DFT results

- CaCdS₂O₈ [Amm2]: revPBE+D3(BJ) theoretical min. direct gap 4.275 eV
- Pd₂SbHg [Fm3̄m], neutral vacant Sb site (Va(Sb)), supercell size: 32 atoms, reference: pure elements: revPBE (remark: doubtful: it includes the strain energy of another functional's geometry) E_form 0.0 eV
- (112̄0) Ga₂NP surface [R3m], slab thickness = 5.3 Å: r²SCAN specific surface energy 0.8 J/m²
- alpha-quartz germanium(IV) oxide [P3₂21]: DFT-LDA (remark: doubtful: it includes the strain energy of another functional's geometry) enthalpy of formation -1.8 eV per atom; vs lab value: formation enthalpy = -550 kJ/mol (298 K, thermochemical tables)
- CdZn₂S₃ [R3], substitutional P on the S site (P(S)) (site 4 of 4), 1 in every 12 substituted: DFT-LDA (remark: doubtful: it includes the strain energy of another functional's geometry) substitution energy 2.5 eV
- (101̄0) IrCuAl₂ surface [P6₃mc], slab thickness = 7.2 Å: GGA-PBEsol electron work function 4.3 eV
- (010) NbVC surface [P2₁/m], slab thickness = 7.5 Å: GGA-PBEsol specific surface energy 3.3 J/m²
- (010) ordered AlP₀.₂As₀.₈ surface [Cm], slab thickness = 4.0 Å: HSE06@PBE IP 6.1 eV